Computed values

| crystal | symmetry | system | method | result | measured |
|---|---|---|---|---|---|
| hexagonal-diamond Ge | - | (0001) biaxial strain, ε = +1.2% | Tersoff (force field) | lowest optical phonon frequency at Γ (imaginary shown as negative) 108.1 1/cm | - |
| ordered AlSb0.25As0.75 | No. 215 | +3% strain along [001], no Poisson relaxation | DFT (PBE) | average electron effective mass 0.10 m_e | - |
| MgLaLuO4 | No. 107 | - | DFT (PBE) | theoretical bandgap 2.88 eV | - |
| δ-LiAlO2 | - | - | DFT (PBEsol) | atomic volume 7.8 Å³/atom | LiAlO2 (P41212): volume = 10.43 Å³/atom (345 K, diffraction) |